Calculated properties

| compound | space group | system | functional | remark | result | measured |
|---|---|---|---|---|---|---|
| Hg4SeTe2S | Aem2, #39 | under biaxial strain of -2.25% in the (001) plane, other dimensions fixed | DFT (PBEsol) | - | ⟨dNN⟩ 2.607 Å; minimum first-shell distance around Te 2.767 Å; maximum first-shell Te–neighbour separation r_max 2.784 Å | - |
| MgSnSe2 | P4mm, #99 | - | DFT-LDA | - | formation energy per atom -0.6 eV atom⁻¹ | - |
| BaCaTi2O6 | P4mm, #99 | - | DFT (PBE) | - | lattice parameter along the a axis 3.901 Å; unit cell dimension c 8.553 Å; crystallographic density Dx 4.708 g cm⁻³; ⟨dNN⟩ 2.032 Å; minimum first-shell distance around Ca 2.477 Å; maximum first-shell Ca–neighbour separation r_max 2.788 Å | - |
| MnFePdNi | P4mm, #99 | [100]–[001] shear strain: +3.38% | DFT-LDA | - | near-Fermi-level density of states (DOS, window half-width ≈ 0.2 eV) 0.822 states/eV per atom; ⟨vF⟩ 3.137 10⁵ m/s; spin polarization ratio near the Fermi energy -46.27 %; largest on-site spin moment 3.444 μ_B | - |
| SrPd5 | P6/mmm, #191 | - | MACE-MPA-0 (machine-learned potential) | - | c44 45.35 GPa; νH 0.302; speed of sound (longitudinal, polycrystalline) 4.150 km/s; vt (polycrystal) 2.211 km/s; Debye temperature (elastic) 274.3 K | - |
| Ta2NbC3 | C2/m, #12 | uniaxial [001] strain of +1.6% | DFT (PBE) | - | near-Fermi-level density of states (DOS, window half-width ≈ 0.4 eV) 0.337 states/eV per atom; total energy per atom referenced to zero strain 4.062 meV per atom; applied uniaxial stress (σ > 0 for tension) 7.676 GPa | - |
| Ruddlesden–Popper K2NiF4 | - | under biaxial strain of +2.4% in the (001) plane | DFT (PBEsol) | - | mean atomic volume 15 Å^3/atom | unstrained K2NiF4 (I4/mmm): volume = 14.99 Å³/atom (diffraction) |
| B3 AlP | - | - | DFT (PBEsol) | - | mean atomic volume 20 Å^3/atom | - |
| InGaSe2 | R3m | - | PBE+D3(BJ) | - | mean atomic volume 27 Å^3/atom | - |
| Sc2Ni2Sn | P4/mbm, #127 | uniaxial [001] strain of +1.5% | PW91 | - | calculated E_gap 0.0 eV | - |
| AuAlSb4O12 | P2/m, #10 | under biaxial strain of +1.6% in the (010) plane, other dimensions fixed | DFT (PBE) | - | total energy per atom referenced to zero strain 5.092 meV per atom; average in-plane stress (σxx + σyy)/2 (tensile > 0) 3.906 GPa | - |
| In3Al2NSb4 | R3m, #160 | - | PET-OMat-S (machine-learned potential) | without LO-TO splitting | highest Γ-point phonon frequency 474 cm^-1 | - |
| YTaO4 | I-4m2 | - | DFT (PBEsol) | doubtful | electron band mass 0.48 mₑ | - |
| MnP-type NiGe | - | uniaxial [001] strain of -0.5% | DFT-LDA | - | near-Fermi-level density of states (DOS, window half-width ≈ 0.2 eV) 0.287 states/eV per atom; total energy per atom referenced to zero strain 0.132 meV per atom; applied uniaxial stress (σ > 0 for tension) -0.605 GPa | - |
| ScBN2 | P-3m1 | on the lattice of AlBN2 | r2SCAN+rVV10 | - | ⟨dNN⟩ 1.776 Å; avg. NN distance at the Sc site (3 neighbors) 1.902 Å | - |
| MgZnTe2 | P3m1, #156 | - | DFT (PBEsol) | - | crystallographic density Dx 4.678 g cm⁻³; ⟨dNN⟩ 2.683 Å; lattice parameter along the a axis 4.400 Å; unit cell dimension c 14.61 Å; avg. NN distance at the Te site (4 neighbors) 2.711 Å | - |